Heusler Ni2TiGa (space group Fm-3m) by DFT-PBE => compression modulus 167 GPa
NaIn5Se5S3 (space group Cm) by r2SCAN+rVV10 => compression modulus 25 GPa
β-CN2Sr by DFT-r2SCAN => compression modulus 62 GPa
ZrSi2 (space group Cmcm) by DFT-PBE => compression modulus 126 GPa
alpha-GeSe by r2SCAN+rVV10 => compression modulus 29 GPa; vs observed: bulk modulus 37.9 GPa
Nb2FeB2 (space group P4/mbm) by DFT-r2SCAN => compression modulus 247 GPa
NaSrP (space group P-62m) by DFT-r2SCAN => compression modulus 41 GPa
AuEuSi (space group #187) by DFT-r2SCAN => compression modulus 71 GPa
FeGeHMn2O8 (space group #6) by DFT-r2SCAN => compression modulus 210 GPa
Zr2Al3C4 (space group P3m1) by DFT-r2SCAN => compression modulus 198 GPa; vs observed: Zr2Al3C4 (P63mc): bulk modulus 195 GPa (ceramic)
MgNi3B2 (space group P6222) by DFT-PBE => compression modulus 194 GPa
Gd2IrPt3 (space group R-3m) by DFT-r2SCAN => compression modulus 183 GPa
AcZn2GeSi (space group P4/nmm) by r2SCAN+rVV10 => compression modulus 79 GPa
AuLiMgSn (space group #216), spin polarisation off by DFT-r2SCAN => compression modulus 71 GPa
ScCrF6 (space group R-3) by r2SCAN+U => compression modulus 20 GPa
Au3CuNa2 (space group #166) by DFT-r2SCAN => compression modulus 81 GPa